* ordered In0.625Al0.375Sb (No. 38), germanium substitutional on antimony (site 4 of 6), site fraction 1/16: DFT (r2SCAN) unit-cell edge length a 4.493 Å, lattice parameter b 9.003 Å, lattice parameter c 25.70 Å, mean dopant–neighbour distance over the 4 closest atoms 2.571 Å, ΔV_atom/V_atom -1.278 %
* TaCrGe, (10-10) film, about 12 Å thick (on the ordered crystal's own axes), with Nb for the outermost Ta: hybrid DFT (HSE06) net magnetic moment μ 0.39 Bohr magnetons per atom
* SrSiAs2 (No. 122), (110) surface plane, 10.1 Å thick film: N12-SX theoretical minimum direct band gap 2.078 eV
* IST (In3SbTe2) (No. 71), (100) surface plane, 8.6 Å thick film: DFT (LDA) (remark: doubtful: it includes the strain energy of another functional's geometry) surface energy σ 0.51 J/m²
* iron monosilicide (FeSi) (No. 221): r2SCAN-L (remark: doubtful: the average over energy may be far from the value at the Fermi level itself, and can even change the other way) density of states within about 0.4 eV of the Fermi energy 0.496 states/eV per atom
* RuRhAl2 (No. 225), neutral rhodium-site vacancy, calculated in a cell of 32 atoms: r2SCAN-L density of states within about 0.4 eV of the Fermi energy 0.374 states/eV per atom
* Tl2HSBr (No. 11), (100) surface plane, 6.0 Å thick film: r2SCAN+rVV10+SOC electron affinity χ 2.85 eV
* CaPd4Ge2 (No. 136), (001) surface plane, 5.8 Å thick film: DFT (r2SCAN) nearest-neighbor distance averaged over all atoms 2.545 Å, slab thickness between the outermost nuclei 3.885 Å, min. internuclear distance 2.448 Å
* Ta3MoGa2C2 (No. 156), (11-20) surface plane, 7.7 Å thick film: HISS+SOC (remark: doubtful: it includes the strain energy of another functional's geometry) surface energy σ 2.81 J/m²
* ordered InSe0.5S0.5 (No. 10): hybrid DFT (HSE06) (remark: doubtful: it includes the strain energy of another functional's geometry) E_form -0.59 eV/atom
* Fe6GaGe (No. 187), neutral interstitial nitrogen, calculated in a cell of 24 atoms: DFT (r2SCAN) density of states within about 0.4 eV of the Fermi energy 0.562 states/eV per atom, spin polarization P close to the Fermi level -33.19 %, total magnetization of the cell 44.51 Bohr magnetons, largest on-site spin moment 2.686 Bohr magnetons
* Li14Cu2O9 (No. 147): hybrid DFT (HSE06) (remark: doubtful: it includes the strain energy of another functional's geometry) E_form -1.64 eV/atom
* La6NbO12 (R-3), Sr substituting for La, 1 in 12: hybrid DFT (HSE06) (remark: doubtful: it includes the strain energy of another functional's geometry) ΔE_sub 4.96 eV
* KGaH (No. 12): DFT (r2SCAN) cell volume per atom 21.6 Å³ per atom
* lead hafnate (PbHfO3) (No. 148), (11-20) surface plane, 5.6 Å thick film: HSE12s theoretical bandgap energy 4.01 eV; vs experiment: bulk PbHfO3 (perovskite, Pbam): band gap = 3.4 eV (optical measurement)
* AgCuS6 (No. 12): HSE06+D3(BJ) theoretical bandgap energy 0.00 eV
* Pt8Ag (No. 162), (0001) surface plane, 20.4 Å thick film: MS1 density of states within about 0.2 eV of the Fermi energy 1.501 states/eV per atom
* Ga3BN3P (No. 156), (11-20) surface plane, 4.8 Å thick film: vdW-DF2 electron affinity χ 4.83 eV
* ordered CdSnAs1.5P0.5 (No. 42): hybrid DFT (HSE06) (remark: doubtful: it includes the strain energy of another functional's geometry) E_form -0.16 eV/atom
* Cd4Zn2Se3Te3 (No. 156): hybrid DFT (HSE06) theoretical largest spacing between adjacent energy levels near the Fermi level 1.165 eV, theoretical energy gap between occupied and unoccupied states 1.165 eV
* MoN (P3m1), Sn substituting for Mo, 1 in 18: PBEsol+DMFT max. long-lived d moment (PM state) 0.132 Bohr magnetons, maximum short-time (τ = 0) d-shell moment 1.722 Bohr magnetons
* La2Ir3CoSi4 (No. 115), neutral silicon antisite on the iridium site (site 1 of 3), calculated in a cell of 30 atoms: DFT (PBEsol) density of states within about 0.4 eV of the Fermi energy 0.479 states/eV per atom
* Au3Al2 (No. 62), (100) surface plane, 17.9 Å thick film: r2SCAN+D4 density of states within about 0.2 eV of the Fermi energy 0.306 states/eV per atom
* Y2PdAu3Ga4 (P-4m2), neutral Ga vacancy (site 3 of 3), 30-atom cell: r2SCAN+rVV10 density of states within about 0.4 eV of the Fermi energy 0.424 states/eV per atom